Calculated properties

Calculations on Be<sub>2</sub>TeSe (I-42d) with r2SCAN yield a cell volume per atom of 19.8 A^3/atom.

With r²SCAN+rVV10, we obtain for Na3TaSeS3 (R3c) a frequency of the lowest Γ-point optical mode of 61 cm⁻¹, a highest phonon frequency at Γ with the non-analytical term correction of 446 cm⁻¹ and an average polar-mode frequency ⟨ω⟩ of 116 cm⁻¹.

Calculations on CsNiO<sub>2</sub> (Pbca) with r²SCAN+U yield a mass density of 5.26 g/cm^3 and an energy relative to the most stable decomposition products of 79 meV atom⁻¹.

With Boltzmann equation in r²SCAN, we obtain for LuPaO4 (P4/mmm) (temperature: 300) an avg. lattice thermal conductivity (LTC) at 300 K with the r2SCAN meta-GGA of 10.6 W/(m·K), a r2SCAN BTE phonon thermal conductivity κ<sub>ph</sub> in the direction of poorest heat conduction at 300 K of 9.56 W/(m·K), a max-to-min anisotropy ratio of the phonon thermal conductivity at 300 K from r²SCAN BTE calculations of 1.16, a ⟨Γ/ω⟩ (phonon BTE, r2SCAN, 300 K) of 2.79 % and a r2SCAN BTE coherent share of κ<sub>lat</sub> at 300 K of 5.32 %.

With r²SCAN+D4, we obtain for the (001) facet of SbTeI (Pnma) a surface formation energy of 0.23 J m-2.

With r²SCAN+rVV10, we obtain for KTb<sub>2</sub>AgSe<sub>4</sub> (Cmcm) a mass density of 6.14 g/cm^3 and an energy relative to the most stable decomposition products of 19 meV atom⁻¹.

Calculations on LaMg<sub>2</sub>NbN<sub>4</sub> (P3<sub>1</sub>21) (temperature: 300) with r2SCAN yield a κ<sub>L</sub> along c at 300 K (r2SCAN-BTE) of 2.94 W/(m·K).

Calculations on Co4PtGa5 (P4/m) (gap: HSE06) with an index that was given by hand (remark: with an index that was given by hand) yield a mask's best-focus shift between two pitches of 6.2 nm, a layer thickness d (OD = 3, λ = 193 nm) of 34 nm, a dense-line contrast of the mask of 92.6 %, a film n at 193 nm of 2.20 and a film extinction coefficient at 193 nm of 3.00.

As measured, AgBiS2 (alloy, Fm-3m) has a band gap of 0.98 eV (295 K, UV-Vis-NIR absorption). Calculations on AgBiS2 (R-3m) with HSE06 yield a theoretical band gap of 1.11 eV.

With r²SCAN+rVV10, we obtain for GaAl(H<sub>2</sub>S)BrCl<sub>5</sub>·H<sub>2</sub>O (P-1) a ΔE<sub>f</sub> of -1.19 eV/atom.

With HSE06, we obtain for Ga<sub>2</sub>AlAs<sub>3</sub> (I-4m2) a net magnetization of 0.00 Bohr magnetons per atom.

With HSE06, we obtain for NiPtS<sub>2</sub>Br<sub>2</sub> (P-3m1) a theoretical band gap of 1.63 eV.

With r²SCAN+rVV10, we obtain for Cd<sub>4</sub>ZnTe<sub>5</sub> (R3m) a net magnetization of 0.00 Bohr magnetons per atom.

With r2SCAN, we obtain for CdZn<sub>2</sub>MoN<sub>4</sub> (Pmn2<sub>1</sub>) a B<sub>0</sub> of 149 GPa.

Calculations on Mn2PdO6 (Pbcn) with r²SCAN+U yield a mass density of 6.03 g/cm^3 and an energy relative to the most stable decomposition products of 28 meV atom⁻¹.

Calculations on Mg<sub>4</sub>P<sub>6</sub>ON<sub>12</sub> (I-43m) with r2SCAN yield a ΔE<sub>f</sub> of -1.08 eV/atom.